DFT results

orthorhombic NiRuTaW (Pmmm)
functional: PBEsol
ΔE_f: -0.12 eV/atom

monoclinic YPbSnI7 (Cm)
functional: PBEsol
ΔE_f: -1.10 eV/atom

rhombohedral CuCo3MnZr (R3m)
functional: r²SCAN
remark: doubtful
ΔE_f: -0.14 eV/atom

monoclinic strontium tungsten oxide (SrWO4) (P2/c)
functional: PBEsol
ΔE_f: -2.67 eV/atom
experimental value: SrWO4 (I41/a): formation enthalpy = -1639 kJ/mol (298 K, Barin's thermochemical tables)